At the r2SCAN+D3(BJ)+SOC level, L12 Pt3In in Pm-3m shows a volume of 15.9 Å³/atom. When it is measured, the volume is 15.86 Å³/atom (diffraction).
According to GGA-PBEsol, the Ge$_\text{Al}$ defect (next to 6 Al, 3 Mo and 3 Nb) in NbMo$_{3}$Al$_{2}$C$_{2}$ in P3m1, No. 156 (site fraction 1/8) has a density of states within about 0.4 eV of the Fermi level of 0.555 states/eV per atom.
According to GGA-PBEsol, the neutral Al$_\text{As}$ defect (next to 1 Al and 3 Ga) in GaAlNAs in Cm, No. 8 (supercell size: 36 atoms) has a density of states within about 0.4 eV of the Fermi level of 0.156 states/eV per atom.
According to PET-MAD-S 1.6+D3(BJ) (machine-learned potential), Fr$_{4}$NaAg$_{3}$S$_{4}$ in C2/m, No. 12 has a shear modulus (Hill average) of 5.36 GPa, a Young's modulus (Hill average) of 14.33 GPa, a highest zone-centre vibration of the computed cell of 311.8 cm⁻¹, an energy of mixing from FrAgS and FrNaS in the Cmcm structure of -0.240 meV/atom, a Poisson's ratio (Hill average) of 0.336 and a longitudinal speed of sound in a polycrystal of 1.998 km/s.
According to GGA-PBEsol, CaMg$_{6}$Pr in P$\bar{6}$m2, No. 187 has a lattice constant a of 6.785 Å, a lattice constant c of 5.237 Å, a density of 2.599 g/cm³, a mean distance to the nearest neighbour of 3.245 Å and a mean distance from Pr to its 12 nearest neighbours of 3.346 Å.
At the r²SCAN level, HfTaNbC$_{3}$ in P3m1, No. 156 shows a density of states within about 0.4 eV of the Fermi level of 0.388 states/eV per atom.
According to r²SCAN, the Ga$_\text{Si}$ defect (site 2 of 2) in Pd$_{2}$Si in P31m, No. 157 (site fraction 1/9) has a substitution energy of -0.02 eV.
At the GGA-PBEsol level, Cs$_{4}$Co$_{2}$SeS$_{3}$F$_{2}$ in Cm, No. 8 shows a formation energy of -1.26 eV/atom.
At the EV93 level, LaZnGa3 in I4mm shows a density of states within about 0.4 eV of the Fermi level of 0.275 states/eV per atom.
According to r²SCAN, YbAu$_{4}$ in C2/m, No. 12 has a lattice constant a of 9.443 Å, a lattice constant b of 4.274 Å and a lattice constant c of 6.678 Å.
At the HSE level, HfZrAg(110) in I4mm, No. 107 (thickness t = 9.0 Å) (remark: doubtful: it includes the strain energy of another functional's geometry) shows a surface energy of 1.98 J/m2.
At the mBEEF level, the W$_\text{Cr}$ defect in CrPO$_{5}$ in Cc, No. 9 (site fraction 1/4) shows a computed gap between filled and empty levels of 0.401 eV.
According to PET-OMat-S (machine-learned potential), a neutral Sc-on-La antisite in LaScZn4 in F-43m (24-atom cell, from the pure elements) has a formation energy of -0.01 eV.
According to HSE, Co2PdSi2 in P4/mbm has a density of states within about 0.2 eV of the Fermi level of 0.364 states/eV per atom.
At the SG4 level, Li substituting for Cu in Zr2CuTe4 in I41/amd (1 in 4) shows a density of states within about 0.4 eV of the Fermi level of 0.463 states/eV per atom.
According to r²SCAN, the neutral V$_\text{Sn}$ defect (site 1 of 3) in ordered Sn$_{0.3}$Ge$_{0.1}$Si$_{0.6}$ in Cm, No. 8 (30-atom supercell, elemental reference states) has a formation energy of 3.12 eV.
At the HSE06+D3(BJ) level, Sb$_{4}$Te$_{3}$ in C2/m, No. 12 shows a computed gap between filled and empty levels of 0.016 eV.
According to r²SCAN, a neutral Hg vacancy (site 2 of 3) in CdHg3Zn2Te6 in Pm (24-atom cell, from the pure elements) has a formation energy of 1.60 eV.
According to r2SCAN+D3(BJ), a two-dimensional structure of TaSn$_{2}$SSe$_{5}$ in Cm, No. 8 (2L) has a mean distance to the nearest neighbour of 2.592 Å, a height between the outermost atoms of 9.554 Å and a mean spacing of the layers of 6.177 Å.
At the GGA-PBEsol level, ZrFe$_{3}$B$_{2}$ in P6/mmm, No. 191 shows a formation energy of -0.54 eV/atom.
According to r²SCAN, In$_{6}$Ga$_{2}$PNAs$_{6}$ in P1, No. 1 has a density of 5.531 g/cm³, a mean distance to the nearest neighbour of 2.395 Å, a lattice constant a of 7.136 Å, a lattice constant b of 8.251 Å, a lattice constant c of 8.253 Å and a mean distance from N to its 4 nearest neighbours of 2.216 Å.
According to HSE, NbMnRuIr(110) in F$\bar{4}$3m, No. 216 (thickness t = 8.7 Å) has a work function of 4.58 eV.
At the r2SCAN+rVV10 level, Ti$_{3}$Co$_{2}$Ga$_{3}$(10$\bar{1}$0) in P$\bar{6}$2m, No. 189 (thickness t = 5.7 Å) shows a work function of 4.33 eV.
At the PET-OMat-S (machine-learned potential) level, the neutral V$_\text{Cu}$ defect in Ni$_{5}$CuGe$_{2}$ in Pbam, No. 55 (32-atom supercell, elemental reference states) shows a formation energy of 0.89 eV.